Computed values

With HSE06, we obtain for monoclinic Hf<sub>2</sub>PtGe<sub>2</sub>(010) [C2/m, No. 12] (4.0 Å film) a theoretical electronic band gap of 0.00 eV.
Calculations on tetragonal CaWO<sub>4</sub> (calcium tungstate) [I4<sub>1</sub>/amd, No. 141] with r²SCAN yield a mean atomic volume of 15.0 A^3/atom. In experiments on CaWO4 (I41/a), the volume is 13.04 Å³/atom (298 K, diffraction).
Calculations on hexagonal Pt<sub>2</sub>Sn<sub>3</sub> [P6<sub>3</sub>/mmc, No. 194] with SCAN yield a DOS within ~0.4 eV of E<sub>F</sub> of 0.283 states/eV per atom.
With PET-OMat-S+D3(BJ) (machine-learned potential), we obtain for rhombohedral BaSrPBr [R3m, No. 160] a Voigt–Reuss–Hill shear modulus of 17.32 GPa, an isotropic Young's modulus in the Voigt–Reuss–Hill (VRH) scheme of 43.54 GPa, an elastic stiffness c11 of 58.39 GPa, an elastic stiffness c12 of 16.97 GPa, an elastic stiffness c13 of 20.15 GPa and an elastic stiffness c33 of 40.18 GPa.
With r2SCAN+SOC, we obtain for Ge<sub>Al</sub> (6-fold site) in trigonal Cu<sub>2</sub>Al<sub>3</sub> [P-3m1, No. 164] (1 in 18) a substitution energy of 1.19 eV.
Calculations on orthorhombic La<sub>7</sub>Bi<sub>3</sub>N<sub>2</sub> [Cmmm, No. 65] with r²SCAN yield a unit-cell parameter a of 5.166 Å, a unit-cell parameter b of 26.07 Å, a c of 5.006 Å, a calculated density of 8.017 g/cm3, a mean distance to the closest neighbouring atom of 2.757 Å and a closest atom–atom distance of 2.417 Å.
Calculations on SrNi5P2 [Immm] with PET-OMat-S (machine-learned potential) yield a lowest zone-center optical phonon frequency (negative if imaginary) of 78.08 1/cm.
Calculations on MoVC2 [P-3m1] with LDA (remark: without LO-TO splitting) yield a maximum zone-center phonon frequency (no LO-TO splitting) of 704 1/cm.